DFT results

The neutral P vacancy (next to 4 La and 2 Y) in LaYP₂ (space group P4/mmm, tetragonal) (32-atom supercell, referenced to the pure elements) was studied in PET-OMat-S (machine-learned potential), where its defect formation energy equals 2.55 eV. Al₁₂CoNi₂ (space group C2/m, monoclinic) was studied in r2SCAN, where its energy of formation equals -0.18 eV/atom. Within HSE12s, Cr₂FeGaN (space group P4/mmm, tetragonal) is found to have a largest spin moment on one atom of 3.209 μB. Within WC, ordered Hf₀.₅Ti₀.₅N(010) (space group Pmmn, orthorhombic) (8.7 Å thin film) (remark: doubtful: it includes the strain energy of another functional's geometry) is found to have a surface energy of 1.74 J/m2. Within PBEsol, PdNiSn₄ (space group P4/mmm, tetragonal) is found to have a volume of 21.1 Å³/atom. Within TM, LaIr₂SnSb(100) (space group P4/nmm, tetragonal) (4.4 Å thin film) is found to have a work function of 3.76 eV. Nb₃MoN₄ (space group Amm2, orthorhombic) was studied in HSE06 (remark: doubtful: it includes the strain energy of another functional's geometry), where its energy of formation equals -1.10 eV/atom. PbO₂(001) (space group Pnma, orthorhombic) (11.3 Å thin film) was studied in HSE06, where its electron affinity equals 7.53 eV. Cu₂SnS₃(010) (space group Fdd2, orthorhombic) (17.1 Å thin film) was studied in r2SCAN, where its ionization energy equals 5.02 eV. In the lab, Cu2SnS3 (Cc) shows an ionisation energy of 5.18 eV (powder, photoemission yield spectroscopy). Within HSE06, AgSbS(100) (space group Pnma, orthorhombic) (12.3 Å thin film) is found to have an ionization energy of 5.16 eV. Ba substituting for Sr in SrPb3Te4 (space group Cmmm) (1 in 4) was studied in TPSSh, where its theoretical widest gap near the Fermi level equals 1.508 eV and its theoretical gap between filled and empty levels equals 1.508 eV. S replacing I in SrFeO₆I (space group P312, trigonal) (sublattice concentration 1/6) was studied in r2SCAN (remark: not the ground state), where its net spin moment of the cell equals 29 μB and its largest spin moment on one atom equals 4.045 μB. NaLa2RuO6 (space group P21/c) was studied in PBEsol+DMFT (remark: not the ground state), where its largest lasting moment of a d shell in the paramagnet equals 2.363 μB and its largest instantaneous moment of a d shell equals 2.679 μB. Within HSE06, the (110) surface of La4As2TeS (space group Imma) (12.2 Å film) (remark: doubtful: it includes the strain energy of another functional's geometry) is found to have a surface energy of 0.52 J/m2. CuI (space group P-3m1) was studied in r2SCAN+D3(BJ), where its mean electron mass equals 0.24 m_e. As measured, CuI (F-43m) has an electron mass of 0.33 m_e. PdAgO₂(100) (space group C2/m, monoclinic) (5.7 Å thin film) was studied in PBEsol, where its ionization energy equals 4.46 eV. IrGaGe₂(110) (space group Cmcm, orthorhombic) (3.6 Å thin film) was studied in BLYP, where its work function equals 3.93 eV. Within PBEsol, Mg7PbGe4 (space group C2/m) (close pair) is found to have a density of states within about 0.4 eV of the Fermi level of 0.307 states/eV per atom. Within HSE06, a neutral C antisite on the Ge site (site 3 of 6) in Ge₆Si₅C₃ (space group Cm, monoclinic) (28-site supercell) is found to have a density of states within about 0.4 eV of the Fermi level of 0.024 states/eV per atom. Within LDA, the (100) surface of RbAgHgTe2 (space group C2/m) (20.6 Å film) is found to have an electron affinity of 3.87 eV. I replacing Cl (site 1 of 2) in Cs₄AuHCl₂ (space group P2/m, monoclinic) (sublattice concentration 1/8) was studied in r2SCAN+D4, where its theoretical widest gap near the Fermi level equals 2.737 eV and its theoretical gap between filled and empty levels equals 2.737 eV. Within r2SCAN, L12 NbAl₃ is found to have a volume of 15.6 Å³/atom. Within r2SCAN, La₉Ru₄In₅ (space group I4/mmm, tetragonal) is found to have a lattice constant a of 10.89 Å and a lattice constant c of 8.369 Å. AgCu₄Al₃(11-20) (space group P3m1, trigonal) (5.5 Å thin film) was studied in SevenNet-0 (machine-learned potential), where its surface energy equals 0.96 J/m2.